MACE-MPA-0 (machine-learned potential) predicts that Ag2Co3 (space group R-3m) (remark: without LO-TO splitting) has a highest phonon wavenumber at q = 0 (without LO–TO splitting) of 210 cm^-1.

PET-OMAD-S+D3(BJ) (machine-learned potential) predicts that wurtzite InP ((0001) in-plane biaxial strain of -2%) (remark: without LO-TO splitting) has a highest phonon wavenumber at q = 0 (without LO–TO splitting) of 344 cm^-1. When unstrained InP (zinc blende (B3), F-43m) is measured, the highest zone-centre phonon is 306.9 cm⁻¹ (confocal micro-Raman).

HSE06@PBE gives RbLiNb2O6 (space group R32) (lattice fixed to that of KLiNb2O6) a calculated bandgap energy of 3.7 eV.

DFT (PBEsol) gives LaCoAl2 (space group Cmmm) (remark: doubtful: it includes the strain energy of another functional's geometry) a ΔEf of -0.4 eV atom⁻¹.

DFT (PBE) predicts that RuNiSi2 (space group P4/mmm) has a ΔEf of -0.4 eV atom⁻¹.

vdW-DF-cx gives PtTiMo2Te8 (space group Pmm2) a near-Fermi-level density of states (DOS, window half-width ≈ 0.4 eV) of 0.660 states/eV per atom.

DFT (PBEsol) predicts that Rb2MnTe2 (space group Ibam) (under 4 GPa) has a magnetization M of 1.0 Bohr magnetons per atom.

DFT (PBE) gives LiSbTe2 (space group R3m) a calculated density of 4.318 g cm⁻³, a mean distance to the closest neighbouring atom of 2.822 Å, a lattice constant a of 5.093 Å, a lattice constant c of 19.72 Å and an average of the 4 shortest interatomic distances from the Li site of 2.941 Å.

DFT (PBE) gives GaAlN2 (space group Pmn21) a ΔEf of -0.9 eV atom⁻¹.

DFT (PBEsol) predicts that Ti3MoN2 (space group Imm2) ((100) in-plane biaxial strain of -1%) has a calculated bandgap energy of 0.0 eV.

PET-OMAD-S (machine-learned potential) gives Zn2STe (space group R3m) (+1.6% biaxial strain parallel to (0001), zero out-of-plane strain) an elastic strain energy of 4.883 meV/atom and a ⟨σ∥⟩ (tension positive) of 2.062 GPa.

DFT (PBE) predicts that Ba3WS6 (space group Fm-3m) has a ΔEf of -1.2 eV atom⁻¹.

HSE03 gives a nanosheet of WMoSe4 (isotropic in-plane strain of +2%) a calculated minimum direct energy gap of 1.586 eV.

DFT (PBEsol) gives LaAl2B (space group P6222) (uniaxial [11-20] strain of +2%, laterally clamped) a near-Fermi-level density of states (DOS, window half-width ≈ 0.4 eV) of 0.489 states/eV per atom.

DFT (PBE) gives chalcopyrite LiInSe2 (space group I-42d) a mean atomic volume of 27 Å³/atom.

PET-OMAD-S (machine-learned potential) predicts that cubic Sc2O3 (space group Ia-3) (+2.25% shear strain between [001] and [110]) has an elastic strain energy of 1.585 meV/atom and a τ of 1.921 GPa.